{"formula": "PSbSe", "sg": "No. 129", "xc": "PBEsol", "D(E) averaged from about 0.2 eV below to about 0.2 eV above E_F [states/eV per atom]": 0.457}
{"formula": "Mg₂SiO₄ (magnesium orthosilicate)", "sg": "No. 164", "case": "under biaxial strain of -1.6% in the (0001) plane", "xc": "rMS-RPBEl", "volume [Å³ per atom]": 11, "measured": "unstrained Mg2SiO4 (Pnma): volume 10.36 Å³/atom (295 K, diffraction)"}
{"formula": "FeV₂W", "sg": "No. 225", "xc": "r2SCAN", "volume [Å³ per atom]": 13}
{"formula": "CrN₄Ti₄", "sg": "No. 87", "xc": "r2SCAN", "K_0 [GPa]": 215}
{"formula": "MoB", "sg": "I41/amd", "case": "+3% uniaxial strain along [001], other dimensions held", "xc": "r2SCAN", "calculated E_g [eV]": 0.0, "measured": "unstrained MoB (α, I41/amd): band gap 0 eV (metallic, no gap)"}
{"formula": "HfMnSb₂", "sg": "No. 164", "xc": "HSE06", "K_0 [GPa]": 64}
{"formula": "tetragonal bismuth oxybromide", "sg": "No. 129", "xc": "optB88-vdW", "directionally averaged hole effective mass (harmonic mean) [m₀]": 1.242}
{"formula": "AgTlO2", "sg": "R-3m", "xc": "LDA", "formation enthalpy [eV per atom]": -0.7}